PBEsol predicts that Ir<sub>3</sub>Co in I4/mmm has a volume of 13 Å³/atom.
r2SCAN gives NiPdSn<sub>8</sub> in C222 a volume of 23 Å³/atom.
PBEsol gives RbK2P in Fm-3m a volume of 31 Å³/atom.
HSE06 gives wurtzite MgTe in P63mc a volume of 34 Å³/atom. In the lab, MgTe (P63mc) shows a volume of 33.00 Å³/atom (diffraction).
r2SCAN predicts that ZrNbTi<sub>2</sub>Si<sub>4</sub> in Pmmm has a volume of 16 Å³/atom.
PET-MAD-S 1.6+D3(BJ) (machine-learned potential) gives AuCd<sub>2</sub>GaS<sub>4</sub> in I-42m a volume of 23 Å³/atom.
HISS+SOC gives La2Ag2AlInGa4 in Pmm2 a volume of 21 Å³/atom.
PBEsol predicts that InF in Fm-3m has a volume of 20 Å³/atom.